Calculated properties

At the rVV10 level, monoclinic InKS2 (C2/c, No. 15) shows a theoretical direct gap E_g^dir of 1.84 eV.

According to BLYP, orthorhombic MnO3Tb (Pnma, No. 62) has an ω_max(Γ) with LO-TO splitting of 634 1/cm.

According to PBEsol, ilmenite (FeO3Ti) has a C33 of 269 GPa, a C44 of 45.2 GPa and a C66 of 76.8 GPa.

Experimentally, Br3CsPb (Pnma) has a = 8.206, b = 8.258, c = 11.757 Å (orthorhombic perovskite, 300 K, Pbnm setting, powder XRD, on the paper's own axes). At the PBE+D3 level, orthorhombic Br3CsPb shows a lattice parameter a of 8.411 Å, a lattice parameter b of 11.758 Å and a c lattice constant of 8.084 Å.

According to rVV10, tetragonal Ge2Hf3 (P4/mbm, No. 127) has a volume per atom of 19.3 Å³/atom.

At the revPBE level, scheelite-type SrMoO4 (I41/a) shows a theoretical bandgap of 3.75 eV.

Experiment gives SrFe2As2 (I4/mmm) a volume of 19.04 Å³/atom (diffraction). According to revPBE, SrFe2As2 (I4/mmm) has a volume per atom of 19.6 Å³/atom.

Measurements on ClOTi (Pmmn) find a volume of 17.14 Å³/atom (diffraction). At the r2SCAN level, orthorhombic ClOTi (Pmmn, No. 59) shows a volume per atom of 17.6 Å³/atom.

At the vdW-DF2 level, KV4O10 (Cmcm) (remark: the same as without the splitting, since it is a metal in vdW-DF2) shows an ω_max(Γ) with LO-TO splitting of 1001 1/cm.

Experimentally, Cs5P5Se12 (P-4) has a volume of 33.46 Å³/atom (292 K, diffraction). According to MS2, Cs5P5Se12 (P-4) has a volume per atom of 35.0 Å³/atom.

According to B3LYP, orthorhombic FeLaO3 has a theoretical bandgap of 3.57 eV.

In experiments on GeP (C2/m), the volume is 20.75 Å³/atom (90 K, diffraction). According to PET-MAD (a learned potential that was trained on r2SCAN), at its own relaxed structure and not DFT's, monoclinic GeP has a volume per atom of 22.3 Å³/atom.

When Ta (Im-3m) is measured, the bulk modulus is 196.3 GPa. According to BLYP, cubic Ta (Im-3m, No. 229) has a K_0 of 183 GPa.

In experiments on GeP2Zn (I-42d), a = 5.465, c = 10.771 Å (chalcopyrite, 298 K). According to RPBE, chalcopyrite GeP2Zn (I-42d, No. 122) has a lattice parameter a of 5.554 Å and a c lattice constant of 10.935 Å.

According to LAK, cubic Co2GaV (Fm-3m, No. 225) has a spin magnetic moment μ_S on the cobalt atom of 1.55 Bohr magnetons and a spin magnetic moment μ_S on the vanadium atom of 0.18 Bohr magnetons.

At the r2SCAN, corrected for spin-orbit coupling level, orthorhombic FeLa4S10Sb2 (Pbcm, No. 57) shows a ΔH_f of -1.64 eV atom⁻¹.

At the HSE06+D3 level, tetragonal AlGeNd (I41md, No. 109) shows a θ_Debye of 392 K.

Measurements on Se2Ti (P-3m1) find a volume of 21.80 Å³/atom (diffraction). According to LDA, 1T-Se2Ti has a volume per atom of 19.8 Å³/atom.

In the lab, Tb (P63/mmc) shows a volume of 32.13 Å³/atom (diffraction). According to LDA, hcp Tb (P63/mmc) has a volume per atom of 28.8 Å³/atom.

According to r2SCAN, tetragonal BrFPb (P4/nmm, No. 129) has an energy of cohesion of 3.54 eV atom⁻¹.

According to PET-OMat, harmonic, on a structure that the potential relaxed and DFT didn't, tetragonal BiIO (remark: without LO-TO splitting) has an ω_max(Γ) of 445 1/cm.

Experiment gives Sn (Fd-3m) a = 6.489 Å (α, diamond, below 13 C). According to optB88-vdW, α-Sn (Fd-3m) has a lattice parameter a of 6.632 Å.

As measured, CO3Pb (Pnma) has a band gap of 4.4 eV. According to HSE06, corrected for spin-orbit coupling, aragonite-type CO3Pb has a theoretical direct gap E_g^dir of 4.60 eV.

When CaF3Rb (Pm-3m) is measured, the volume is 17.56 Å³/atom (diffraction). At the PBE level, cubic CaF3Rb (Pm-3m, No. 221) shows a volume per atom of 18.4 Å³/atom.